Calculated properties

Formula, Symmetry, System, Theory, Remark, Result, observed
NaBr2F, No. 123, external pressure of 1.5 GPa, DFT-LDA, -, mean atomic volume 21 Å^3/atom, -
YCl3, -, two-dimensional structure, HSE06@PBE, -, electron affinity 2.6 eV, -
Ru3SiGe4, No. 156, -, optB88-vdW, doubtful: it includes the strain energy of another functional's geometry, formation energy from the elements 0.2 eV/atom, -
WSeS, -, "two-dimensional structure, uniaxial ε = +1.5% along the shortest lattice translation", HSE06@PBE, -, theoretical minimum vertical band gap 2.086 eV, -
BaSrHfTiO6, Pmmm, +1% biaxial strain in the (100) plane, DFT (PBEsol), -, longest Ba–X distance (X = first-shell neighbor) 2.880 Å; strain along the (100) plane normal -0.521 %, -
Al4TeSe2S, -, "sheet, +1% uniaxial strain in its plane, at right angles to a shortest lattice vector", DFT (PBEsol), doubtful, CBM effective mass 0.47 m₀, -
W3MoSe4Te4, No. 8, "(100)-plane biaxial strain: +1.6%, cell clamped out of plane", MACE-MPA-0+D3(BJ) (machine-learned potential), -, strain energy per atom 6.709 meV/atom; ⟨σ∥⟩ (tension positive) 2.404 GPa, -
Cd2Sn4S3Se3, No. 10, under biaxial strain of +1% in the (100) plane, DFT (PBEsol), -, lattice parameter along the a axis 7.007 Å; lattice constant b 4.131 Å; unit cell dimension c 9.966 Å; volumetric mass density 5.945 g cm⁻³; avg. NN distance rNN 2.834 Å; shortest Se nearest-neighbour distance 2.724 Å, -
Pb3Si3CGe5, No. 156, -, SCAN, -, D(E) averaged from about 0.4 eV below to about 0.4 eV above EF 0.167 states/eV per atom, -
Nb2O5, Pbam, -, MACE-MPA-0 (machine-learned potential), -, mean atomic volume 18 Å^3/atom, Nb2O5 (C2/c): volume 11.91 Å³/atom (diffraction)
Ge2SiN4, Pm, -, DFT (r2SCAN), -, theoretical minimum vertical band gap 3.315 eV, -
Ga2PSb, P-4m2, "+1.5% biaxial strain in the (001) plane, other dimensions held", DFT (PBEsol), -, avg. NN distance rNN 2.484 Å; shortest Sb nearest-neighbour distance 2.615 Å; longest Sb–X distance (X = first-shell neighbor) 2.615 Å, -